Calculated properties

CsCl-type indium(II) selenide | MS0 | atomic volume 23.1 Å^3/atom
tetragonal Sr2PtCoSi2 (P-4m2, No. 115) | HSE06 | atomic volume 23.4 Å^3/atom
hexagonal strontium nickelate (P6_3mc, No. 186), under biaxial strain of -1.5% in the (11-20) plane | PET-OMat-S (machine-learned potential) | strain energy Es 3.161 meV atom⁻¹ | half-trace of the in-plane stress tensor (compression negative) -2.779 GPa
tetragonal Ti4CoPt (P4/mmm, No. 123) | PBEsol | total magnetic moment per atom 0.07 μ_B/atom
monoclinic C7H8As2O2 (Cc, No. 9) | rVV10 | atomic volume 10.9 Å^3/atom
monoclinic Cd5ZnS2Te4 (Cm, No. 8), under biaxial strain of +3% in the (001) plane, other dimensions fixed | r2SCAN (remark: doubtful: two programs disagree under PBEsol) | strain energy Es 16.30 meV atom⁻¹
triclinic C8H22N2O20 (P-1, No. 2) | CHGNet 0.3.0+D3(BJ) (machine-learned potential) | atomic volume 8.5 Å^3/atom [measured: volume = 9.01 Å³/atom (298 K, diffraction)]
hexagonal PtNi7 (P-6m2, No. 187), +1% uniaxial strain parallel to [11-20] | PBEsol | atomic volume 11.1 Å^3/atom
Ti12FeCo3 (C2/m), -3% biaxial strain in the (001) plane | PET-OMat-S (machine-learned potential) | strain energy Es 17.82 meV atom⁻¹ | half-trace of the in-plane stress tensor (compression negative) -6.516 GPa
tetragonal Ba2CuO2Cl2 (I4/mmm, No. 139) | PBEsol | atomic volume 19.3 Å^3/atom
trigonal ordered Zn0.875Hg0.125Se0.875Te0.125 (P3m1, No. 156) | HSE06 (remark: doubtful: it includes the strain energy of another functional's geometry) | enthalpy of formation -0.74 eV/atom
rhombohedral CdMoF6 (R-3, No. 148) | LDA | largest on-site spin moment 1.588 μB
monoclinic C16H10HgN4S4 (C2, No. 5) | HSE06+D3 | minimum first-shell distance around S 1.633 Å | maximum first-shell S–neighbour separation r_max 1.722 Å
trigonal KIrS2 (P-3m1, No. 164) | HISS | calculated bandgap 3.03 eV
Zr3S4Te2 (C2/m) | rVV10 (remark: without LO-TO splitting) | maximum zone-center phonon frequency (no LO-TO splitting) 310 cm⁻¹
tetragonal La2Cr2CSi2 (I4/mmm, No. 139) | r2SCAN+rVV10 | atomic volume 18.4 Å^3/atom